| Compound | Symmetry | Case | Theory | Remark | Result | experimental value |
|---|---|---|---|---|---|---|
| Mg2SnZn3S3Se3 | P31m | - | PBE | - | mean electron effective mass 0.43 electron masses | - |
| MgCuAs | P4/nmm, #129 | - | PBEsol | - | density of states within about 0.2 eV of the Fermi level 0.064 states/eV per atom | - |
| ordered GaSe0.5S0.5 | R3m, #160 | ultrathin sheet, 1 layer | PBE+D3(BJ) | - | cleavage energy 0.30 J/m² | - |
| Ge3SSeTe | P3m1, #156 | (11-20) face, 4.0 Å film | WC | doubtful: it includes the strain energy of another functional's geometry | surface energy 0.33 J/m² | - |
| rock-salt zirconium nitride | Fm-3m, #225 | P at the N position, 12.5% P | PBE | - | lattice constant a 4.696 Å; mean distance from the doped site to its 6 nearest neighbours 2.485 Å; change in volume per atom 6.782 % | - |
| WN | P63/mmc | neutral W vacancy (site 2 of 2), 32-atom cell | RPBE | - | density of states within about 0.4 eV of the Fermi level 0.316 states/eV per atom | - |
| Cd2AsI | P3m1, #156 | ultrathin sheet, 3 layers | r2SCAN+D3(BJ) | doubtful | work function 4.34 eV | - |
| GaTe | - | neutral Ga vacancy in a sheet, 36-atom cell | RPBE | doubtful | work function 5.04 eV | - |
| MoW3Te8 | - | sheet | PBEsol | - | mean distance to the nearest neighbour 2.708 Å; height between the outermost atoms 3.617 Å; lattice constant a 6.990 Å; mean distance from Mo to its 6 nearest neighbours 2.706 Å; mean distance from W to its 6 nearest neighbours 2.711 Å | - |
| BiSbTe3 | R3m | - | SevenNet-0+D3(BJ) (machine-learned potential) | - | volume 32.4 Å³ per atom | - |
| BiSeI | Pnma | (010) surface, 6.3 Å film | PBE | - | computed smallest direct gap 1.451 eV | BiSeI (Pnma): smallest direct gap = 1.39 eV (film, room-temperature photoluminescence peak) |
| double perovskite Ba2MgWO6 | Fm-3m | Sb substituting for Mg, 1 in 4 | r2SCAN | - | lattice constant a 8.218 Å; mean distance from the doped site to its 6 nearest neighbours 2.188 Å; change in volume per atom 3.896 % | - |